According to r²SCAN, HfWN (P31m, no. 157) (+0.8% biaxial strain parallel to (112̄0)) has a cell volume per atom of 13.6 Å^3/atom. At the SevenNet-0 (machine-learned potential) level, BiScAl₂O₆ (R3, no. 146) shows a cell volume per atom of 10.7 Å^3/atom. At the GGA-PBEsol level, HfNbTi₂O₈ (Pmmm, no. 47) (-3.6% biaxial strain parallel to (001)) shows a cell volume per atom of 10.6 Å^3/atom. As measured, unstrained KYS2 (R-3m) has a volume of 25.54 Å³/atom (293 K, diffraction). At the GGA-PBEsol level, KYS₂ (R3̄m, no. 166) (uniaxially strained by +1.5% along [112̄0]) shows a cell volume per atom of 25.2 Å^3/atom. When unstrained Se (P3221) is measured, the volume is 27.10 Å³/atom (diffraction). According to PBE+D3(BJ), trigonal Se (P3221) (-3% uniaxial strain along [1-100]) has a cell volume per atom of 24.1 Å^3/atom. At the GGA-PBEsol level, GeSi₂C₂ (R3m, no. 160) shows a cell volume per atom of 12.4 Å^3/atom. According to GFN1-xTB (tight binding), Bi₂Se (P3̄m1, no. 164) (uniaxially strained by +1.2% along [112̄0]) (remark: doubtful: it relaxed to a cell whose proportions differ from the given one's by over 8%) has a cell volume per atom of 29.0 Å^3/atom. In the lab, Si3N4 (P63/m) at ambient pressure shows a volume of 10.39 Å³/atom (150 K, diffraction). According to GFN1-xTB (tight binding), beta-silicon nitride (at 6 GPa) has a cell volume per atom of 11.0 Å^3/atom. According to GFN1-xTB (tight binding), Pb₂SeTe (R3̄m, no. 166) (at 0.5 GPa) has a cell volume per atom of 27.8 Å^3/atom. At the GGA-PBEsol level, HfCrSb₂ (P3̄m1, no. 164) (remark: not the ground state) shows a cell volume per atom of 21.7 Å^3/atom. According to BLYP, wolframite-type ScTaO4 (P2/c) (-1.5% biaxial strain in the (001) plane) has a cell volume per atom of 12.0 Å^3/atom. According to GGA-PBE, TiWCP (P6̄m2, no. 187) (uniaxially strained by +0.5% along [0001]) has a cell volume per atom of 12.6 Å^3/atom. According to AM05, HfCoGe₂Si₂ (R3m, no. 160) (-1% biaxial strain parallel to (112̄0)) has a cell volume per atom of 15.7 Å^3/atom. At the GGA-PBEsol level, TmLi2In (Fm-3m) shows a cell volume per atom of 20.3 Å^3/atom. According to r²SCAN, MgAlCH (P4/mmm, no. 123) (uniaxially strained by -1.5% along [110]) has a cell volume per atom of 9.7 Å^3/atom. According to MACE-MPA-0 (machine-learned potential), GaAlB₂N₄ (Cm, no. 8) (-2% biaxial strain parallel to (100)) has a cell volume per atom of 8.2 Å^3/atom.